Computed values

## zinc indium scandium oxide (Zn4InScO7) (P63/mmc, no. 194)
r2SCAN meta-GGA results
remark: doubtful: it includes the strain energy of another functional's geometry
ΔH_f: -2.03 eV atom⁻¹

## CuSbF2Cl2 (Pmn21, no. 31)
PBE+D3(BJ) results
remark: doubtful
hole effective mass (harmonic mean over directions): 3.437 m_e

## YSc2N3 (C2/m), +0.5% biaxial strain in the (001) plane
DFT (PBE) results
a-axis length: 5.728 Å
length of lattice vector b: 9.924 Å
lattice constant c: 5.685 Å
ρ: 4.818 g/cm3
mean nearest-neighbor separation: 2.292 Å
distance from yttrium to the closest atom in its first coordination shell: 2.383 Å

## 4H-germanium carbide, -2% biaxial strain in the (0001) plane
MACE-MPA-0 (machine-learned potential) results
elastic strain energy: 13.26 meV per atom
average in-plane stress (tensile positive): -8.642 GPa

## MgCu2-type Al2Sr
DFT (PBEsol) results
average volume per atom: 22.9 Å³ per atom

## Ge2Si (C2/m, no. 12), -0.5% biaxial strain in the (001) plane
DFT (PBE) results
calculated min. direct gap: 1.063 eV

## europium(II) selenide (Fm-3m, no. 225)
DFT (PBEsol) results
remark: doubtful
DOS within ~0.2 eV of E_F: 0.754 states/eV per atom
spin polarisation of the electronic states near the Fermi level: 82.20 %

## Al2SbBr (P-6m2, no. 187)
rev-vdW-DF2 results
ΔH_f: -0.08 eV atom⁻¹

## Ta5W2C7 (R-3m), -1% uniaxial strain along [1-100]
PET-OMat-S (machine-learned potential) results
average volume per atom: 11.0 Å³ per atom

## InGaSbCl (P3m1), at 2 GPa
vdW-DF-C09 results
DOS within ~0.2 eV of E_F: 0.347 states/eV per atom

## Si3Sb4 (P63/m, no. 176)
DFT (PBE) results
DOS within ~0.4 eV of E_F: 0.330 states/eV per atom

## lithium metaarsenate (R-3c, no. 167)
mBJ results
remark: doubtful
hole effective mass (harmonic mean over directions): 2.198 m_e

## hexagonal molybdenum monophosphide, -2.4% biaxial strain in the (0001) plane, other dimensions held
WC results
DOS within ~0.2 eV of E_F: 0.343 states/eV per atom
mean magnitude of the group velocity on the Fermi surface: 6.890 10⁵ m/s
elastic strain energy: 26.15 meV per atom
average in-plane stress (tensile positive): -13.12 GPa

## PFeNi2O6 (R3)
DFT (PBE) results
total magnetic moment per atom: 0.50 Bohr magnetons per atom

## BaSi6N8 (Imm2, no. 44), +1% biaxial strain in the (100) plane, other dimensions held
r2SCAN meta-GGA results
mean nearest-neighbor separation: 1.792 Å
distance from silicon to the closest atom in its first coordination shell: 1.673 Å
maximum first-shell bond length around silicon: 1.771 Å

## hafnium tin oxide (HfSnO4) (Cmmm, no. 65)
SCAN results
average volume per atom: 12.2 Å³ per atom

## CoRhAl6 (P-6m2)
DFT (PBE) results
DOS within ~0.2 eV of E_F: 0.209 states/eV per atom

## hcp Cd (P63/mmc), -4.5% biaxial strain in the (0001) plane
r2SCAN meta-GGA results
average volume per atom: 21.3 Å³ per atom
lab value: unstrained Cd (P63/mmc): volume 21.59 Å³/atom (diffraction)

## anatase TiO2 (I41/amd), at 12 GPa
DFT (PBE) results
calculated VBM–CBM gap: 1.96 eV
lab value: TiO2 (anatase, I41/amd) at ambient pressure: band gap 3.3 eV

## NiCl2, sheet
HSE06 hybrid DFT results
highest spin moment of any atom: 1.587 μ_B

## In4PAsSb2 (R3m, no. 160), -1% biaxial strain in the (0001) plane
SevenNet-0 (machine-learned potential) results
elastic strain energy: 1.078 meV per atom
average in-plane stress (tensile positive): -0.549 GPa

## nickel (Fm-3m, no. 225)
DFT (PBEsol) results
total magnetic moment per atom: 0.67 Bohr magnetons per atom
lab value: saturation moment per atom 0.61 μB (fcc)

## hafnium vanadium carbide (Hf2VC3) (P21/m, no. 11)
PET-OMat-S (machine-learned potential) results
shear sound speed (polycrystalline): 3.969 km s⁻¹
Debye temperature from elastic constants: 581.6 K

## BeZnO2 (Pmn21), -3% biaxial strain in the (001) plane
mBJ results
calculated min. direct gap: 4.045 eV